DFT results

tetragonal ordered CdS0.5Te0.5 (space group P-4m2, #115) was studied in GGA-PBEsol, where its mean atomic volume equals 29 A^3/atom.
Zn2As3I (space group C2/c) (-0.75% uniaxial strain along [010]) was studied in GGA-PBE, where its lattice parameter a equals 8.103 angstrom, its b equals 9.301 angstrom, its unit-cell parameter c equals 7.825 angstrom, its theoretical density equals 5.516 g/cm3, its average nearest-neighbour interatomic distance equals 2.533 angstrom and its shortest As–X distance (X in the first shell) equals 2.453 angstrom.
Within GGA-PBE, a 2D form of ordered Sn0.75Ge0.25S2 (uniaxial strain of +3% parallel to the shortest primitive vector) is found to have a theoretical lowest direct band-gap energy E_dir of 1.198 eV.
rhombohedral ordered AlAs0.5Sb0.5 (space group R3m, #160) was studied in SevenNet-0 (machine-learned potential), where its relative energy vs. P-4m2 ordering equals 7.846 meV atom⁻¹.
WMoS2Se2 (space group P-6m2) was studied in r²SCAN (remark: doubtful: it includes the strain energy of another functional's geometry), where its heat of formation equals -0.8 eV atom⁻¹.
tetragonal O6 Pb2 Sn1 Ti1 (space group P4mm, #99) (-3% isotropic strain within the (001) plane) was studied in GGA-PBE, where its perpendicular strain ε⊥ along the (001) normal equals 13.37 %.
Within GFN1-xTB (tight binding), zinc-blende gallium(III) nitride is found to have an energy relative to wurtzite of -10.80 meV atom⁻¹.
cubic Ag1 Li3 (space group Fm-3m, #225) was studied in GGA-PBE, where its mean atomic volume equals 17 A^3/atom.
rhombohedral barium acetylide (space group R-3m, #166) was studied in r²SCAN, where its heat of formation equals -0.1 eV atom⁻¹. Experimentally, BaC2 (I4/mmm) has a formation enthalpy of -18 kcal/mol (298 K).
Within GGA-PBE, trigonal C1 Ge5 (space group P3m1, #156) (remark: doubtful) is found to have a density of states within about 0.2 eV of the Fermi energy of 0.073 states/eV per atom.
HfSnS4 (space group P-3m1) was studied in HSE06, where its theoretical energy band gap equals 1.7 eV.
Within HSEsol, Sb2TeSe (space group P3m1) (remark: doubtful: the step to a band edge, which was taken from another method's bands, may not hold here) is found to have a theoretical lowest direct band-gap energy E_dir of 0.345 eV.
Within AM05, ZrGe2SiO8 (space group Cmmm) (remark: doubtful: it includes the strain energy of another functional's geometry) is found to have a relative energy vs. Cmm2 ordering of -16.72 meV atom⁻¹.
Within GGA-PBE, Ba3Ga3Si2NbO14 (space group P321) is found to have a reciprocal of the direction-averaged inverse hole effective mass of 3.153 mₑ.
Within PET-OMAD-S (machine-learned potential), OsSi (space group P63/mmc) (started as NiAs type) is found to have a heat of formation of 0.0 eV atom⁻¹. Experimentally, OsSi (P213) has a formation enthalpy of -65.2 kJ/mol (298 K).
tetragonal tungsten(VI) oxide (space group P4/nmm, #129) (-3% isotropic strain within the (110) plane) was studied in GGA-PBEsol, where its frequency of the lowest Γ-point optical mode (negative values denote imaginary frequencies) equals -276.6 cm⁻¹.
cubic PTO (space group Pm-3m, #221) (at 2.5 gigapascals) was studied in PBE+SOC, where its theoretical lowest direct band-gap energy E_dir equals 1.569 eV.
Within GGA-PBE, rhombohedral Cd1 Mg6 S7 (space group R-3m, #166) is found to have a reciprocal of the direction-averaged inverse hole effective mass of 1.104 mₑ.
Within PBE+D3(BJ), cubic cadmium sulphide (space group F-43m, #216) (remark: without LO-TO splitting) is found to have a highest phonon wavenumber at q = 0 (without LO–TO splitting) of 234 cm⁻¹. Experiment gives CdS (F-43m) a highest zone-centre phonon of 246 cm⁻¹ (film, 4.1 nm, 100 K, in situ resonant Raman).
2H-gallium(III) arsenide (+3.6% [11-20] uniaxial strain, lateral dimensions fixed) was studied in GGA-PBE, where its average nearest-neighbour interatomic distance equals 2.513 angstrom, its shortest Ga–X distance (X in the first shell) equals 2.513 angstrom and its longest Ga–neighbour distance in the first coordination sphere equals 2.539 angstrom.
CuZnO2 (space group P-4m2) was studied in PBE+D3(BJ), where its density of states within about 0.2 eV of the Fermi energy equals 0.598 states/eV per atom.
tetragonal Co9 Fe1 Mn2 (space group P4/mmm, #123) was studied in GGA-PBE, where its density of states within about 0.4 eV of the Fermi energy equals 1.429 states/eV per atom, its degree of spin polarisation around EF equals -27.17 % and its largest local spin magnetic moment μ_spin equals 2.657 Bohr magnetons.
orthorhombic Mo1 Re1 S2 Te2 (space group Imm2, #44) (+1% isotropic strain within the (010) plane) was studied in GGA-PBEsol, where its density of states within about 0.4 eV of the Fermi energy equals 0.398 states/eV per atom, its strain energy Es equals 1.697 meV atom⁻¹ and its mean biaxial stress (tension positive) equals 1.208 GPa.
Within GW (G0W0@PBE), cubic perovskite BTO (at 2 gigapascals) is found to have a theoretical energy band gap of 3.0 eV. In the lab, BaTiO3 (Pm-3m) at ambient pressure shows a band gap of 3.41 eV (thermal gap from high-temperature equilibrium conductivity (above 600 C), conductivity minimum vs PO2).